## trigonal lanthanum scandate (LaScO3) (P3m1), at a pressure of 8 GPa
PBEsol results
volume: 12.8 Å³ per atom
lab value: LaScO3 (Pnma) at ambient pressure: volume = 13.31 Å³/atom (diffraction)

## trigonal AlGaB2N4 (P3m1)
rev-vdW-DF2 results
volume: 10.6 Å³ per atom

## GeTi3O8 (Cmmm)
SevenNet-l3i5 (machine-learned potential) results
volume: 10.5 Å³ per atom

## W2MoO9 (Cmmm), -1% biaxial strain in the (010) plane
vdW-DF-cx results
volume: 14.9 Å³ per atom